Simulation summary

[DFT-HSE06] ordered Mg0.25Zn0.75O (R-3m, #166): calculated E_g (direct) = 3.210 eV [measured: Mg0.25Zn0.75O (alloy, wurtzite, P63mc): band gap = 3.8 eV (film, 300 K, optical absorption)]